Computed values

With r2SCAN+rVV10, we obtain for rutile TiO$_2$ with 1 Ti replaced by Al and 1 interstitial hydrogen in a supercell of 8 formula units ((101) epilayer commensurately strained on MoO$_2$, most stable atomic arrangement identified, sp. gr. P1, crystallographic axes of ideal rutile) (remark: not checked against measurements; for one orientation of the dopants) an a of 4.701 Å, a b of 4.787 Å, a lattice constant c of 2.913 Å, a V$_f$.u. of 32.73 Å3 and a largest deviation of α, β or γ from 90° of 2.6 deg.
With r2SCAN meta-GGA, we obtain for CaPtGe in Pnma, no. 62 (lattice parameters b < a < c) an a of 7.187 Å, a b of 4.414 Å and a lattice constant c of 7.419 Å. In the lab, it shows a = 7.169, b = 4.409, c = 7.438 Å (diffraction, on the paper's own axes).
Calculations on Mg-doped polar orthorhombic HfO$_2$ (Pca2₁) with Mg on 3.12% of cation sites and charge-compensating vacancies on 1.56% of O sites ((001) film, +2% biaxial strain, one Hf$_{31}$MgO$_{63}$ SQS) with r2SCAN+rVV10 (remark: not checked against measurements) yield a lattice constant a of 5.327 Å, a lattice parameter b of 5.116 Å and a c of 4.999 Å.
Calculations on gallium-doped Al$_{0.75}$Sc$_{0.25}$N, hexagonal BN-like polymorph with planarity enforced, 16.7% cation-site doping (epitaxially strained to the (0001) plane of the wurtzite phase at +3% biaxial strain, single Al$_{28}$Sc$_{12}$Ga$_8$N$_{48}$ SQS) with DFT-LDA (remark: not checked against measurements) yield a lattice constant a of 3.303 Å and a c of 4.359 Å.